Calculated properties

tetragonal K-Mg-Bi compound KMgBi (No. 129) was studied in PW91, where its G_Hill equals 12.99 GPa, its isotropic Young's modulus in the Voigt–Reuss–Hill (VRH) scheme equals 32.24 GPa, its elastic tensor component C11 equals 48.63 GPa, its elastic tensor component C12 equals 6.64 GPa and its elastic tensor component C13 equals 11.41 GPa. Within DFT (LDA), cubic ordered Ba0.5Ca0.5SnO3 (No. 225) is found to have a calculated smallest direct gap of 1.470 eV. Within DFT-PBEsol, rhombohedral lanthanum lead tantalum oxide (LaPb2TaO6) (No. 148) (ordered R-3 structure with 73% unlike-atom pairs) is found to have a volume per atom of 15 Å3/atom. Within DFT-PBEsol, LaPd5 (P6/mmm) is found to have a bulk modulus of 150 GPa. orthorhombic Al3PAs2 (No. 36) was studied in DFT-PBEsol, where its volume per atom equals 22 Å3/atom. cubic ordered Al0.75Ga0.25N (No. 221) was studied in HSE06@PBE, where its calculated band-gap energy equals 3.2 eV. Experiment gives Al0.75Ga0.25N (alloy, wurtzite, P63mc) a band gap of 5.25 eV (film, 300 K, deep-UV photoluminescence). hexagonal hafnium tantalum chromium boride (Hf6TaCr3B8) (No. 191) was studied in DFT-PBE, where its net magnetization equals 0.1 μ_B/atom. tetragonal strontia (No. 129) was studied in optB88-vdW, where its hole eff. mass (directional harmonic avg.) equals 1.512 m_e. Within DFT-PBEsol, rhombohedral bismuth ruthenium iron oxide (BiRuFe2O6) (No. 146) (at a pressure of 2.5 GPa) (remark: not the ground state) is found to have a volume per atom of 11 Å3/atom. CdZnSSe (Pmm2) was studied in DFT-r2SCAN, where its theoretical density equals 5.010 g/cm³, its avg. NN distance rNN equals 2.436 Å, its lattice parameter along the a axis equals 4.027 Å, its lattice parameter b equals 4.079 Å, its c-axis lattice parameter equals 5.827 Å and its mean distance d_avg of the 4 nearest atoms from the Zn site equals 2.415 Å. Within DFT-PBEsol, tetragonal GeSi2C3 (No. 119) is found to have a volume per atom of 11 Å3/atom. Within PET-OMat-S (machine-learned potential), monoclinic GeSi2N4 (No. 6) (-2% equibiaxial strain in (001)) is found to have a ΔE vs. the undeformed cell of 11.94 meV per atom and an average in-plane stress (tensile positive) of -8.694 GPa. Within PET-MAD-S 1.6 (machine-learned potential), orthorhombic In4B4As3P5 (No. 25) is found to have a volume per atom of 19 Å3/atom. Within PET-OMat-S (machine-learned potential), orthorhombic gallium aluminum arsenide (Ga2AlAs3) (No. 44) (+1.6% [010] uniaxial strain, lateral dimensions fixed) is found to have a ΔE vs. the undeformed cell of 2.218 meV per atom and a uniaxial stress (+ tensile, − compressive) of 1.856 GPa. Within DFT-PBEsol, cubic bismuth titanium oxide (BiTiO3) (No. 221) (at a pressure of 4 GPa) is found to have a volume per atom of 12 Å3/atom. orthorhombic titanium tantalum palladium silicide (Ti2TaPd3Si3) (No. 38) (sheared by +3% between the [010] and [100] axes) was studied in SCAN, where its mean density of states in a window of roughly ±0.2 eV centred on EF equals 0.450 states/eV per atom. Within DFT-PBEsol, Mn2FeNi (P4/mmm) (-2.25% biaxial strain in the (100) plane, other dimensions held) is found to have an avg. NN distance rNN of 2.399 Å, a minimum first-shell coordination distance d_min of Ni of 2.425 Å and a d_max from Ni to its first coordination shell of 2.425 Å. orthorhombic SnSeS (No. 74) was studied in PET-OMat-S (machine-learned potential), where its volume per atom equals 26 Å3/atom. Within DFT-PBEsol, cubic aluminum nitride (No. 225) is found to have a hole eff. mass (directional harmonic avg.) of 0.577 m_e. cubic cesium chloride (No. 216) was studied in DFT-PBEsol, where its static dielectric constant equals 4. Measurements on CsCl (Pm-3m) find a static permittivity of 6.68 (4.2 K). Al3As2Sb (Cm) (+2% biaxial strain in the (001) plane) was studied in DFT (LDA), where its volume per atom equals 25 Å3/atom. orthorhombic tritungsten carbide (No. 62) (-2.4% equibiaxial strain in (010)) was studied in MACE-MPA-0 (machine-learned potential), where its volume per atom equals 13 Å3/atom. tetragonal tungsten niobium carbide (W2Nb2C3) (No. 139) was studied in DFT-PBE (remark: doubtful: it includes the strain energy of another functional's geometry), where its E_f equals -0.2 eV/atom. Ge2Si3 (Imm2) (-0.5% uniaxial strain along [001]) was studied in DFT-r2SCAN, where its hole eff. mass (directional harmonic avg.) equals 0.173 m_e, its ΔE vs. the undeformed cell equals 0.237 meV per atom and its uniaxial stress (+ tensile, − compressive) equals -0.604 GPa. ScB5P6 (P-62m) was studied in DFT-r2SCAN, where its mean density of states in a window of roughly ±0.4 eV centred on EF equals 0.143 states/eV per atom. Within MACE-MPA-0+D3(BJ) (machine-learned potential), orthorhombic calcium zinc oxide (CaZn3O4) (No. 25) is found to have a volume per atom of 13 Å3/atom. MgZnO2 (R3m) (-1.5% biaxial strain in the (0001) plane) was studied in rigid-ion Morse (force field), where its volume per atom equals 12 Å3/atom. orthorhombic Fe2GdBC (No. 63) was studied in PBE+U, where its largest atomic spin magnetic moment equals 6.890 μ_B. Within DFT (LDA), orthorhombic cesium tin tribromide (No. 62) is found to have an E_f of -1.6 eV/atom. ScInN2 (R-3m) (+2.4% biaxial strain in the (0001) plane) was studied in PET-OMAD-S (machine-learned potential), where its ΔE vs. the undeformed cell equals 16.94 meV per atom and its average in-plane stress (tensile positive) equals 9.397 GPa. monoclinic Hf3Si3As8 (No. 5) was studied in DFT-r2SCAN, where its E_f equals -0.3 eV/atom. Within GFN1-xTB (tight binding), hexagonal tungsten sulfoselenide (No. 187) (-2.25% [11-20] uniaxial strain, lateral dimensions fixed) is found to have a calculated band-gap energy of 0.9 eV. Measurements on WSeS (P3m1) find an optical gap of 1.84 eV (film, 1 layer, photoluminescence band centre).